formula	space group	system	theory	remark	result	measured
cubic MnTiF₆	No. 225	-	SOGGA	-	net magnetic moment μ 0.62 μB/atom	-
tetragonal ScPd₅In₂	No. 139	-	LDA	doubtful: it includes the strain energy of another functional's geometry	E_f -0.68 eV atom⁻¹	-
tetragonal Ga₂TeSe₄	No. 87	-	HSE06	-	volume per atom 27.1 Å³ per atom	-
tetragonal TaCo₃	No. 139	-	EAM (force field)	-	volume per atom 12.4 Å³ per atom	TaCo3 (Pm-3m): volume = 12.36 Å³/atom (diffraction)
trigonal Hf₂NbSe₂Te₄	No. 156	+1.5% biaxial strain in the (0001) plane	rev-vdW-DF2	-	volume per atom 27.4 Å³ per atom	-
trigonal MgLaNi₂Sb₂	No. 164	-	PBEsol	-	density of states within about 0.2 eV of the Fermi energy 0.517 states/eV per atom	-
tetragonal MgScBi	No. 129	-	PET-OMat-S (machine-learned potential)	-	bulk modulus K 41 GPa	-
A15 V3Sn	Pm-3n	-1.5% biaxial strain in the (111) plane	PBEsol	doubtful: the average over energy may be far from the value at the Fermi level itself, and can even change the other way	density of states within about 0.2 eV of the Fermi energy 1.455 states/eV per atom	-